Computed values

| Crystal | Space group | Case | observed | Functional | Remark | V/N [Å3/atom] |
|---|---|---|---|---|---|---|
| FeI3O9 | P6_3 | - | - | DFT (PBE) | not the ground state | 15.7 |
| La5Si3 | I4/mcm | - | volume 28.05 Å³/atom (diffraction) | DFT (PBE) | - | 27.9 |
| ordered Ba0.5Sr0.5TiO3 | P4/mmm | (100)-plane biaxial strain: -0.75% | - | PET-OMat-S (machine-learned potential) | - | 12.6 |
| Ca2H3AsO6 | P-62m | - | - | r2SCAN meta-GGA | - | 10.9 |
| wurtzite MgS | P63mc | +1.6% biaxial strain in the (0001) plane | unstrained MgS (Fm-3m): volume 17.61 Å³/atom (diffraction) | PET-OMat-S (machine-learned potential) | - | 23.4 |
| HfPtGe2 | Pmn2_1 | - | - | PET-OMAD-S (machine-learned potential) | - | 17.5 |
| α-lead orthovanadate | C2 | - | Pb3V2O8 (R-3m): volume 16.27 Å³/atom (diffraction) | PET-OMAD-S (machine-learned potential) | - | 14.9 |
| In6GaSb7 | R3m | (0001)-plane biaxial strain: +0.8% | - | DFT (PBE) | - | 36.0 |